DFT-PBEsol predicts that Pt₂Si₂Zr [P4/nmm] has a density of states within about 0.2 eV of the Fermi level of 0.436 states/eV per atom, a shear modulus (Hill average) of 67.79 GPa, a Young's modulus (Hill average) of 182.4 GPa, an elastic constant C11 of 267.5 GPa, an elastic constant C12 of 152.4 GPa and an elastic constant C13 of 156.0 GPa.

r²SCAN+D3(BJ)-ATM gives Br substituting for S in YAgSSe [R-3m] (1 in 8) a computed widest gap near the Fermi level of 2.004 eV and a computed gap between filled and empty levels of 0.000 eV.

hybrid DFT (HSE06) predicts that neutral Ge on the Ti site in GePd₉Ti₂ [P4/mmm] (48-site supercell) has a density of states within about 0.4 eV of the Fermi level of 0.219 states/eV per atom.

hybrid DFT (HSE06) gives CLiNaO₃ [P6₃/mmc] a volume of 12 Å³ per atom. Experimentally, CLiNaO3 (P1) has a volume of 10.78 Å³/atom (295 K, diffraction).

AM05 predicts that a Sb atom occupying an Al lattice site (site 1 of 2) in D022 Al₃Ti (1 of 27 replaced) (remark: doubtful: it includes the strain energy of another functional's geometry) has a substitution energy of 0.4 eV.

r²SCAN+rVV10 predicts that a Re atom occupying a Si lattice site in 1T-SiTe₂ [P3̄m1] (1 of 9 replaced) has a density of states within about 0.4 eV of the Fermi level of 0.496 states/eV per atom.

BEEF-vdW gives Ag₂Al₂Ba₂GaSn₃ [C2] (remark: doubtful: it includes the strain energy of another functional's geometry) an energy of formation of -0.3 eV per atom.

SCAN+rVV10 gives an As atom occupying a Nb lattice site in scheelite LaNbO₄ (1 of 10 replaced) (remark: doubtful: it includes the strain energy of another functional's geometry) a substitution energy of 5.1 eV.

hybrid DFT (HSE06) gives RhGeTe [Pbca] a computed band gap of 0.7 eV.

r²SCAN+rVV10 predicts that the Pd₅V(010) surface [Cmmm] (5.7-Å-thick slab) has a net moment of 0.2 μB per atom.

optB88-vdW predicts that a (110) slab of Mo₂Ti (thickness of about 11 Å, with substitution of the outermost Ti by Al) has a work function of 4.6 eV.

SevenNet-0 (machine-learned potential) gives the Ni₂P₂Tb(100) surface [I4/mmm] (3.8-Å-thick slab) a surface energy of 1.3 J/m².